First-principles data

GGA-PBEsol predicts that KTe (P-62m) (remark: doubtful: the gap is so narrow that the bands may be crossed or inverted) has a computed lowest direct bandgap of 0.905 eV.

r²SCAN predicts that GaAlO3 (Pm-3m) has a volume per atom of 9.5 Å³ per atom.

r²SCAN predicts that In2CdF4 (I4/mmm) has a formation energy from the elements of -1.98 eV atom⁻¹.

HSE gives Ba2Al4AsP3 (P21) (-0.5% [100] uniaxial strain) (remark: doubtful: it includes the strain energy of another functional's geometry) a strain energy of -0.253 meV per atom.

Experiment gives BN (F-43m) a band gap of 6.4 eV (cubic). HSE06@PBE predicts that c-BN has a computed band gap of 5.85 eV.

GGA-PBE gives Ga3Al3N4As2 (Cm) a cell parameter a of 17.95 Å, a unit cell dimension b of 3.425 Å, a c-axis lattice parameter of 5.694 Å, a crystal density of 4.706 g/cc, an average nearest-neighbor distance of 2.049 Å and a β (conventional cell) of 90.40 deg.

Measurements on SrRuO3 (Pnma) at ambient pressure find a saturation moment per atom of 0.32 μB. DFT-LDA gives SrRuO3 (Imma) (pressure: 5 GPa) a magnetic moment of 0.26 μB per atom.

Experiment gives MgS (Fm-3m) a formation enthalpy of -346 kJ/mol (298.15 K). GGA-PBEsol gives wurtzite MgS (wurtzite-type initial configuration) a formation energy from the elements of -1.42 eV atom⁻¹.

mBJ predicts that SnZrO3 (P4mm) has an orientationally averaged effective hole mass (harmonic average) of 0.639 m0.

GGA-PBE predicts that CaLa4CdSe8 (I-4) has a formation energy from the elements of -1.79 eV atom⁻¹.

When PbHfO3 (Pbam) is measured, the volume is 14.10 Å³/atom (100 K, diffraction). GGA-PBEsol predicts that cubic PbHfO3 (Pm-3m) has a volume per atom of 14.0 Å³ per atom.

DFT-LDA predicts that a sheet of WSe2 (on the lattice of WS2) has an electron affinity of 3.80 eV.

Experimentally, MnRh (Pm-3m) has a = 3.051 Å (β (CsCl type), quenched from 900/550 °C). GGA-PBEsol predicts that MnRh (Pm-3m) has a crystal density of 9.736 g/cc, an average nearest-neighbor distance of 2.596 Å, a cell parameter a of 2.997 Å and an average distance from the Mn site to its 8 nearest neighbors of 2.596 Å.

r²SCAN predicts that NaAgClBr (R3m) has a conduction-band effective mass of 0.33 m0.

GGA-PBE gives ordered Si0.5Ge0.5 (Imm2) a formation energy from the elements of 0.02 eV atom⁻¹.

GGA-PBE predicts that SrNi2As2 (I4/mmm) (+3% biaxial strain in the (001) plane) has a wavenumber of the lowest-lying optical phonon at the Brillouin zone centre (negative if imaginary) of -45.99 cm-1.

GGA-PBE predicts that LiPSe2 (C2/m) has a formation energy from the elements of -0.50 eV atom⁻¹.

r²SCAN gives TaVNb2O10 (Cm) (remark: doubtful: the cells may differ in a second way, such as a distortion that only some of them made, so their differences needn't come from the stated change) a d_min(V–first shell) of 1.654 Å and a longest V bond length in the first coordination shell of 2.106 Å.

Measurements on unstrained BP (F-43m) find a band gap of 2.1 eV. DFT-LDA predicts that BP (Fmm2) (on the lattice of BAs) has a computed band gap of 0.15 eV.

PW91 predicts that AlNbO4 (P21/c) (pressure: 3 GPa) has a volume per atom of 9.5 Å³ per atom.

SevenNet-0+D3(BJ) (machine-learned potential) gives Sc6AlN7 (Immm) an isotropic shear modulus μ (Hill approximation) of 117.3 GPa and a polycrystalline Young's modulus (Hill) of 298.4 GPa.

GGA-PBEsol gives CoCuGeSi (Pmc21) (-1.2% [010] uniaxial strain) a volume per atom of 12.9 Å³ per atom.

PBE+D3 gives orthorhombic ZnSiN2 (Pna21) an orientationally averaged effective hole mass (harmonic average) of 1.181 m0.

GGA-PBE gives ordered Sn0.5Si0.5C (P3m1) (ordering with P3m1 symmetry, 38% of pairs unlike) a formation energy from the elements of 0.41 eV atom⁻¹.